Simulation summary

Within optB86b-vdW, fcc Li (+2.4% biaxial strain in the (110) plane) is found to have an average DOS within approximately ±0.2 eV of the Fermi level of 0.493 states/eV per atom, a mean Fermi velocity ⟨vF⟩ of 8.079 10⁵ m/s, a Drude plasma energy ħω_p averaged over directions of 6.541 eV, an orientation-averaged ρλ product of 9.813 10⁻¹⁶ Ω m² and a direction-averaged in-plane stress σip (positive for tension) of 0.517 GPa. In the lab, unstrained Li (Im-3m) shows a plasma energy of 6.4 eV (by fitting optical data).
NiAs-type RhTe was studied in GGA-PBEsol, where its average DOS within approximately ±0.2 eV of the Fermi level equals 0.612 states/eV per atom, its mean Fermi velocity ⟨vF⟩ equals 5.149 10⁵ m/s, its G_VRH equals 40.53 GPa, its Hill Young's modulus EH equals 111.3 GPa, its single-crystal elastic constant C11 equals 197.3 GPa and its single-crystal elastic constant C12 equals 127.1 GPa.
Within revTPSS, CdAgSb (F-43m) is found to have an average DOS within approximately ±0.2 eV of the Fermi level of 0.308 states/eV per atom and a mean Fermi velocity ⟨vF⟩ of 9.067 10⁵ m/s.
Within r²SCAN, Ta (Im-3m) (+1.5% biaxial strain in the (001) plane) is found to have an average DOS within approximately ±0.2 eV of the Fermi level of 1.275 states/eV per atom, a mean Fermi velocity ⟨vF⟩ of 6.048 10⁵ m/s, a Drude plasma energy ħω_p averaged over directions of 8.713 eV, a Drude plasma frequency for light polarized in the basal plane of 8.572 eV, an intraband plasma frequency ωp (E ∥ c) of 8.988 eV and an orientation-averaged ρλ product of 4.397 10⁻¹⁶ Ω m². Experimentally, unstrained Ta (Im-3m) has a plasma energy of 7.2 eV (295 K, Drude fit).